DFT results

With LDA, we obtain for a neutral Si_Ge center (site 3 of 3) in Ge3Si7 (space group R3m, no. 160) (30-atom simulation cell, Si-rich chemical potentials) (remark: doubtful: it includes the strain energy of another functional's geometry) a defect formation enthalpy ΔHf of 0.11 eV.
With r2SCAN+D3(BJ), we obtain for a sheet of monoclinic indium(II) selenide (layer count 3) an ionisation energy of 5.65 eV.
Calculations on dicobalt silicide (space group Pnma, no. 62) with MACE-MPA-0 (machine-learned potential) yield a formation energy of -0.46 eV atom⁻¹. When Co2Si (Pnma) is measured, the formation enthalpy is -27.6 kcal/mol (Co2Si type, orthorhombic).
Calculations on tin monocarbide (space group P3m1, no. 156) with PBEsol yield a lattice constant a of 3.557 angstrom and a unit-cell parameter c of 14.54 angstrom.
Calculations on Mo3CrN4 (space group P-3m1) with PBEsol yield a calculated bandgap energy of 0.00 eV.
With r2SCAN+D3(BJ), we obtain for AuBr (space group P42/ncm) a lattice constant a of 4.196 angstrom, a ρ of 8.364 g/cc and an average spacing between adjacent layers of 6.244 angstrom. When it is measured, a = 4.296, c = 12.146 Å (diffraction). When AuBr (tetragonal) is measured, the density is 8.2 g/cm³ (298 K).
Calculations on a (100)-oriented surface of IrSi2Ta (space group Pmn2_1, no. 31) (6.2 Å thin film) with PBEsol yield a DOS within ~0.2 eV of EF of 0.643 states/eV per atom.
Calculations on TiO2-II (space group Pbcn) with HSE06 yield a calculated maximum gap around the Fermi energy of 4.133 eV and a calculated E_LUMO − E_HOMO of 4.133 eV. Experimentally, TiO2 (Pbcn) has a band gap of 3.18 eV (powder, nanostructure, valence-loss EELS and UV-VIS diffuse reflectance).
With r2SCAN, we obtain for a neutral Ni_Ge center (next to 3 Ir, 1 Ni and 5 Pd) in Ge2IrNiPd2 (space group P2_1/m, no. 11) (24 atoms/cell) a DOS within ~0.4 eV of EF of 0.497 states/eV per atom, a spin polarization near the Fermi level of -0.30 %, a net spin magnetization integrated over the cell of 1.738 Bohr magnetons and a largest atomic spin magnetic moment of 0.986 Bohr magnetons.
With LDA, we obtain for a sheet of alpha-germanium monoselenide (layer count 3) a calculated direct gap Eg,dir of 0.805 eV. Experimentally, GeSe (Pnma) has a smallest direct gap of 1.52 eV (nanostructure, 4 layers, diffuse reflectance).
Calculations on a (110)-oriented surface of Al2CoRu (space group P4/mmm, no. 123) (4.1 Å thin film) with PW91 yield a DOS within ~0.2 eV of EF of 1.409 states/eV per atom.
Calculations on rhombohedral AlBiO3 with PBE yield an atomic volume of 11.4 Å3/atom.
Calculations on a (100)-oriented surface of theta-aluminium oxide (11.6 Å thin film) with PBE yield an ionisation energy of 6.93 eV.
Calculations on a neutral Se_Ga center (next to 1 Ga and 3 Te) in a sheet of Ga2SeTe (64-atom supercell, referenced to the pure elements) with PBE yield a defect formation enthalpy ΔHf of 2.22 eV.
Calculations on a (10-10)-oriented surface of carborundum (space group P6_3/mmc, no. 194) (12.4 Å thin film) with PBEsol yield a work function Φ of 6.00 eV. As measured, SiC (phase not stated) has a work function of 3.5 eV (thermionic emission).
Calculations on a (110)-oriented surface of AuMn2Ni (space group P4/mmm, no. 123) (6.3 Å thin film) with PBE yield an average nearest-neighbor distance of 2.562 angstrom, an extent of the slab's atomic coordinates along the surface normal of 4.207 angstrom and a minimum distance between any two atoms of 2.405 angstrom.
Calculations on an Ag_Cu center in infinite-layer CaCuO2 (25% Ag doping) with PBE yield a lattice constant a of 3.956 angstrom, a unit-cell parameter c of 3.191 angstrom, an average of the 4 shortest interatomic distances from the doping site of 2.094 angstrom and a relative change in volume per atom of 3.873 %.
With PBE, we obtain for GeSi (space group P-3m1, no. 164) a lattice constant a of 3.951 angstrom and a unit-cell parameter c of 6.527 angstrom.
Calculations on a neutral K vacancy (4-fold site) in K3TaO8 (space group I-42m) (24-atom cell) with PBEsol yield a net spin magnetization integrated over the cell of 1 Bohr magnetons and a largest atomic spin magnetic moment of 0.077 Bohr magnetons.
Calculations on a neutral Vac_N center (site 2 of 4) in GeN4SiZn2 (space group Pc, no. 7) (32 atoms/cell) with revPBE+D3 yield a calculated maximum gap around the Fermi energy of 1.562 eV and a calculated E_LUMO − E_HOMO of 0.246 eV.
Calculations on a Sb_Sn center (site 1 of 2) in elemental tin (space group P6_3/mmc, no. 194) (12.5% Sb doping) with PBEsol yield a DOS within ~0.4 eV of EF of 0.346 states/eV per atom.
With PBE, we obtain for GaHgInSe4 (space group C2, no. 5) (remark: doubtful: it includes the strain energy of another functional's geometry) an energy of mixing ΔE_mix (reference states: HgIn2Se4 and HgGa2Se4, both in space group I-4) of -2.778 meV per atom.
Calculations on a (001)-oriented surface of Co3Fe2 (space group C2/m, no. 12) (7.9 Å thin film) with PBEsol yield a specific surface energy of 2.99 J m-2.
Calculations on a Si_As center (next to 2 Al and 2 In) in AlAs3In2 (space group I-4m2, no. 119) (1-in-15 replacement) with r2SCAN yield a lattice constant a of 4.211 angstrom, a unit-cell parameter c of 17.91 angstrom, an average of the 4 shortest interatomic distances from the doping site of 2.512 angstrom and a relative change in volume per atom of 0.073 %.